DFT results

ordered Ba0.125Sr0.875Ge2 in Pm
functional: PET-OMat-S (machine-learned potential)
remark: without LO-TO splitting
highest optical phonon frequency at Γ: 270 cm-1

PtSiSn2Sr in I4mm
functional: MS1
average DOS within approximately ±0.2 eV of the Fermi level: 0.267 states/eV per atom

HgPbSTe in Pmm2
functional: HSE06 hybrid DFT
calculated band gap: 1.20 eV

BiFeO6PbSr in F-43m
functional: HSE06 hybrid DFT
remark: not the ground state; doubtful
calculated band gap: 1.63 eV

SnSi2Ge3 in I-4m2, +1% uniaxial strain along [001]
functional: GFN1-xTB (tight binding)
strain energy E_s: 0.476 meV/atom
axial stress under uniaxial loading (tensile positive): 0.622 GPa

Na2O6SnTe in R3, -1% [0001] uniaxial strain
functional: DFT (PBEsol)
mean atomic volume: 13.1 Å³ per atom
experiment: unstrained Na2O6SnTe (P21/c): volume = 11.35 Å³/atom (diffraction)

CuIrMg4 in I422, under an applied pressure of 10 GPa
functional: AM05
mean atomic volume: 16.0 Å³ per atom

Ag3Se4Ta in P-43m
functional: r2SCAN0
calculated band gap: 3.39 eV

SrMgIn3 in I-4m2
functional: rSCAN
average DOS within approximately ±0.2 eV of the Fermi level: 0.246 states/eV per atom

MgTe in Fm-3m
functional: GLLB-SC
calculated smallest valence-to-conduction band gap at the same k-point: 3.568 eV
experiment: MgTe (F-43m): band gap = 3.6 eV

AsLiSSe in Pm
functional: rev-vdW-DF2
calculated smallest valence-to-conduction band gap at the same k-point: 0.479 eV

LaNiAl3 in I-4m2
functional: SevenNet-l3i5 (machine-learned potential)
remark: without LO-TO splitting
highest optical phonon frequency at Γ: 382 cm-1